DFT results

Formula & Space group & System & Method & Remark & Result & experiment \\
\hline
Rb₆MnInO₆ & P2₁ & temperature: 300 & Boltzmann equation in PET-OMat, on a structure that the potential relaxed and DFT didn't & without scattering by spins & b-axis lattice thermal conductivity at 300 K (machine-learned interatomic potential, phonon BTE) 0.39 W m-1 K-1; MLIP-based BTE lattice thermal conductivity along c at 300 K 0.47 W m-1 K-1 & - \\
Cu₅MgO₈ & I-4m2 & - & r2SCAN+U & - & maximum local magnetic moment 0.99 Bohr magnetons; saturation magnetic polarisation Js 0.00 T & - \\
Y₃Al₃Cr₂O₁₂ & Ia-3d & - & r²SCAN & the magnetic order is undecided & maximum local magnetic moment 2.45 Bohr magnetons; saturation magnetic polarisation Js 0.31 T; energy gain of the FM state over the most stable alternative spin configuration 0.0 meV per magnetic atom & - \\
Ti₂O₃ & R-3c & - & a learned potential, quasi-harmonic to first order, on a structure that the potential relaxed and DFT didn't & - & average linear thermal expansion coefficient at 300 K (machine-learning potential) 5.1 ppm/K; average coefficient of linear thermal expansion between 300 and 1000 K from a machine-learned interatomic potential 6.5 ppm/K; average Grüneisen parameter at 300 K from a machine-learning potential 1.10; MLIP-predicted isochoric thermal pressure coefficient at 300 K 3.28 MPa/K; linear thermal expansion coefficient along the a axis at 300 K from a machine-learning potential 1.4 ppm/K; linear thermal expansion coefficient along the b axis at 300 K from a machine-learned potential 1.4 ppm/K & linear thermal expansion coefficient -5.8 10⁻⁶/K (along a, 283 to 333 K), Grüneisen parameter 1.13, linear thermal expansion coefficient 26 10⁻⁶/K (along c, 283 to 333 K) \\
CaBi6S4 & P-3m1 & - & r²SCAN & - & ΔEf -0.6 eV atom⁻¹ & - \\
ScHfSiAs & R3m & spin-orbit: if heavy & Ziman's formula (on r2SCAN's electron-phonon coupling, with PBEsol's spin-orbit correction) & - & r2SCAN phonon-limited temperature coefficient of resistivity α at 300 K with any correction for spin-orbit coupling 0.389 % per K & - \\
ScSbTe₂I₂ & C2/m & (1 0 0) slab & r2SCAN+D4 & - & surface energy 0.1 J/m^2 & - \\
K₆Ta₃Nb₃O₁₂(BO₃)₄ & Pmc2₁ & - & r²SCAN & - & ΔEf -2.8 eV atom⁻¹ & - \\
CuCdBeAlTe4 & I-4 & - & r2SCAN+rVV10 & - & V/N 27 Å³/atom & - \\
beta-Pt₂Si & - & - & r²SCAN & - & V/N 15 Å³/atom & Pt2Si (I4/mmm): volume 15.49 Å³/atom (diffraction) \\
MnPdO₄ & P2₁2₁2 & - & HSE06 & - & band gap narrowing due to parallel spin alignment (HSE06) 0.31 eV; HSE06 energy gap of the FM spin configuration 1.56 eV & - \\
Ru₃Os₆Ga₃Al₃GeSi₈ & P-1 & - & PBEsol & - & V/N 14 Å³/atom & - \\
Lu₃InO₆ & Ia-3 & - & r²SCAN & - & bulk modulus K 163 GPa & - \\
SrZnOTe & P6₃mc & - & r²SCAN & - & V/N 23 Å³/atom & - \\
CaGaAl3ON4 & R3m & - & DD-r2SCANH with spin-orbit coupling & - & calculated energy band gap 5.4 eV & - \\
Li₂Ni₁₉Si₆O₃₂ & C2/m & - & r²SCAN & - & shear modulus 104 GPa; Young's modulus E 266 GPa & - \\
MgNiO₂ & P4/mmm & (1 1 0) slab & r²SCAN & - & surface energy 1.1 J/m^2 & - \\
AgCu2TaSe4 & P-42m & temperature: 300, mass of: Ag, mass: 6.9 & Boltzmann equation in PET-MAD, on a structure that the potential relaxed and DFT didn't, with Ag's mass set to 6.9 & - & average lattice thermal conductivity at 300 K from the Boltzmann transport equation (machine-learned potential, mass of one element changed) 3.50 W m-1 K-1; lattice thermal conductivity along the most conductive direction at 300 K from the Boltzmann transport equation (machine-learned potential, atomic mass of one element changed) 4.00 W m-1 K-1; lowest directional κL at 300 K from the phonon Boltzmann transport equation using a machine-learning interatomic potential, with one element's mass modified 2.50 W m-1 K-1; ratio of κph along the most conductive direction to that along the least conductive at 300 K with one element assigned a different mass (Boltzmann transport, ML force field) 1.60; isotopically pure κ_lat at 300 K (orientational average, phonon BTE, machine-learned force field, mass substitution on one element) 3.53 W m-1 K-1; average fractional linewidth Γ/ω at T = 300 K from the ML-potential phonon BTE with a fictitious mass for one atomic species 3.31 % & - \\
Lu2BiGa3Mo2O12 & I41/acd & (001) surface & r2SCAN+U & may be polar & surface energy 1.4 J/m^2 & - \\
Ti₂CN & R-3m & - & r²SCAN & - & crystallographic density Dx 5.16 g/cc; energy above the convex hull of competing phases 8 meV/atom; atomization energy per atom 6.94 eV atom⁻¹; density of states at the Fermi level 0.33 per eV per atom & - \\
Li₅V₂Fe₄C₂F₅ & P4/nmm & - & r²SCAN & - & maximum local magnetic moment 2.81 Bohr magnetons; abs(P(EF)) 38 % & - \\
Nb2MoO8 & Cmm2 & - & r²SCAN & - & ion-clamped dielectric constant (r²SCAN) 6.36 & - \\
(C₂H₆)(CH₄)(HCl)₂(PBrF₂) & P-1 & (3 0 1) slab & r2SCAN+rVV10 & perhaps lowered by a distortion & surface energy 0.1 J/m^2 & - \\
Sc3BN & R-3m & - & PBEsol & - & V/N 15 Å³/atom & - \\
Cu₂BeSiS₄ & Pmn2₁ & temperature: 300 & r²SCAN & - & r2SCAN Boltzmann-transport lattice thermal conductivity κl along the best-conducting direction at 300 K 10.58 W m-1 K-1; average lattice thermal conductivity κL at 300 K without isotope scattering (Boltzmann transport equation, r2SCAN) 9.71 W m-1 K-1; four-phonon scattering rate of heat-carrying phonons normalized to their total rate at 300 K (Boltzmann equation, r2SCAN functional) 11.4 %; phonon mean free path at 50% cumulative lattice thermal conductivity at 300 K (BTE, r2SCAN) 225.1 nm; a-axis lattice thermal conductivity at 300 K (r2SCAN, phonon BTE) 10.58 W m-1 K-1; κ_lat,b (300 K, BTE, r2SCAN) 8.37 W m-1 K-1 & - \\
Nd₂Co₃Al₉ & Cmcm & - & r²SCAN & - & vF 3.10 10⁵ m/s & - \\
ZnIn₂As₂Br₂ & Pmn2₁ & - & r²SCAN & - & crystallographic density Dx 4.67 g/cc; energy above the convex hull of competing phases 96 meV/atom; atomization energy per atom 2.67 eV atom⁻¹ & - \\
Sm₂O₂Te & I4/mmm & - & HSE06 & without spin-orbit coupling & valence band complexity factor Nv*K* from HSE06 13.5; smallest eigenvalue of the HSE06 hole effective mass tensor 0.32 m0; maximum effective mass of holes over all directions with the HSE06 hybrid functional 3.63 m0; minimum vertical separation between the two highest valence bands near the VBM (HSE06) 1.29 eV; assured hole Fermi surface complexity factor (HSE06) 13.5; assured m*_DOS,h (HSE06) 2.60 m0 & - \\
RbErCdCl₆ & P312 & - & HSE06, on the structure from r2SCAN+rVV10 & - & HSE06 electronic dielectric constant 2.45 & - \\
Ga₂O₃ & R-3 & - & r²SCAN & - & V/N 10 Å³/atom & Ga2O3 (C2/m): volume 10.44 Å³/atom (273 K, diffraction) \\
HfW₂O₈ & C2/c & (1 0 -1) slab & r²SCAN & - & surface energy 0.5 J/m^2 & - \\
Sb4TeSe5 & R-3m & (10-14) surface & r2SCAN+rVV10 & - & surface energy 0.4 J/m^2 & - \\